First-principles data

According to PBE, ilmenite-type MgSnO3 (R-3) has a volume of 12.0 Å³ per atom. According to AM05, Li₂TiMoO₆ (No. 146) has a volume of 10.6 Å³ per atom. At the LDA+U level, ordered Hf₀.₅Zr₀.₅SiN₂O (No. 1) shows a mean electron mass of 1.17 electron masses. According to MACE-MPA-0 (machine-learned potential), SbB₅N₆ (No. 187) (remark: doubtful: it includes the strain energy of another functional's geometry) has an energy of formation of 0.67 eV per atom. At the PBE level, NbMoAs₂ (No. 25) (+3% biaxial strain parallel to (010)) shows a density of states within about 0.2 eV of the Fermi level of 0.460 states/eV per atom and a mean Fermi velocity of 3.373 10⁵ m/s. At the GFN1-xTB (tight binding) level, Co₂NiSi₆ (No. 164) (-1% biaxial strain parallel to (0001)) shows a volume of 13.8 Å³ per atom. At the vdW-DF-cx level, B₄N₃As (No. 38) shows a computed band gap of 0.28 eV. At the PET-OMAD-S (machine-learned potential) level, MgO (pressure: 9 GPa) shows a volume of 8.9 Å³ per atom. Experimentally, MgO (Fm-3m) at ambient pressure has a volume of 9.34 Å³/atom (296 K, diffraction). According to GFN1-xTB (tight binding), ordered InP₀.₅As₀.₅ (No. 160) has a volume of 27.2 Å³ per atom. At the PBE level, BaCoCO₂ (No. 123) shows a net moment of 0.16 μB per atom. At the r2SCAN level, scheelite-type YVO₄ shows a computed smallest direct gap of 3.122 eV. Measurements on YVO4 (zircon, I41/amd) find a band gap of 3.8 eV (single crystal, optical absorption and reflectance). At the PET-MAD-S 1.6 (machine-learned potential) level, MgCu₂Se₂ (No. 115) shows a volume of 19.6 Å³ per atom. According to PBE, AuCu₉Sn₂ (No. 156) (remark: doubtful) has a density of states within about 0.4 eV of the Fermi level of 0.330 states/eV per atom. At the PBEsol level, rock-salt VN (Fm-3m) shows a density of 6.371 g/cm³, a mean distance to the nearest neighbour of 2.038 Å, a lattice constant a of 4.076 Å and a mean distance from the V site to its 6 nearest neighbours of 2.038 Å. Measurements on it find a density of 6.04 g/cm³ (B1 rock-salt, directly measured, not X-ray) and a = 4.129 Å (fcc). According to PBE, NbRu₂IrO₈ (No. 44) (pressure: 5 GPa) has a density of states within about 0.4 eV of the Fermi level of 0.482 states/eV per atom. According to PBE, cubic BaZrO₃ (No. 221) (+1.5% biaxial strain parallel to (001)) (remark: doubtful) has a hole mass (harmonic mean over directions) of 1.259 m_e. At the PBEsol level, InGa₅N₆ (No. 8) ([001] axis strained by +3%, remaining dimensions unchanged) shows a hole mass (harmonic mean over directions) of 0.359 m_e, an energy relative to the unstrained cell of 11.02 meV/atom and a uniaxial stress, positive in tension of 9.838 GPa. At the PBEsol level, TiVSi₄ (No. 38) (uniaxially strained by +1.5% along [001]) shows a density of states within about 0.2 eV of the Fermi level of 0.538 states/eV per atom. According to PBE, SiZr₂TiO₈ (No. 12) has a mean electron mass of 1.01 electron masses. At the revTPSS level, CuIn (No. 221) (remark: doubtful: it includes the strain energy of another functional's geometry) shows an energy of formation of 0.12 eV per atom. According to PBEsol, WNbAl10 (P312) has a lattice constant a of 4.920 Å, a lattice constant c of 8.933 Å, a density of 4.847 g/cm³, a mean distance to the nearest neighbour of 2.758 Å, a shortest distance from W to its first shell of neighbours of 2.746 Å and a longest distance from W to its first shell of neighbours of 2.840 Å. At the PET-OMat-S+D3(BJ) (machine-learned potential) level, Ga₃PAsSb (No. 8) shows a bulk modulus of 63 GPa. According to PBE, B2 ZrRu (+2.4% biaxial strain parallel to (001)) (remark: without LO-TO splitting) has a top optical phonon of 170 cm⁻¹. At the GW (G0W0 from PBEsol) level, Ga2SeS (P63mc) shows a computed band gap of 2.05 eV.